First-principles data

formula, symmetry, system, functional, result, observed
calcium magnesium fluoride CaMg₂F₆, P3̄1m, -, r²SCAN, shear modulus of elasticity 40 GPa; tensile modulus 103 GPa, -
yttrium nickel germanide Y₄Ni₃Ge, Pmm2, "(001)-oriented surface, no spin", r²SCAN, surface formation energy 0.86 J m⁻², -
Rb2HgO2, I4/mmm, -, r²SCAN, magnetization M 0.00 μ_B/atom, -
W2B, I4/mcm, -, r2SCAN+rVV10, heat of formation -0.28 eV atom⁻¹, "formation enthalpy -66.9 kJ/mol (tetragonal, 298 K)"
MgZn3Te4, P-43m, -, HSE06, calculated smallest valence-to-conduction band separation at the same k-point 2.31 eV; calculated band gap including spin-orbit coupling 2.00 eV, "MgZn3Te4 (alloy, F-43m): band gap 2.4 eV (UV-vis-NIR transmittance)"
BCNa, P6₃/mmc, -, r2SCAN+rVV10, bulk modulus B0 146 GPa, -
SrLa4Si3O13, P-3, (0001) surface, r²SCAN, surface formation energy 0.85 J m⁻², -
Li6Ba2Mg, C2/m, (110) surface, r2SCAN+rVV10, E_vac − EF 2.46 eV, -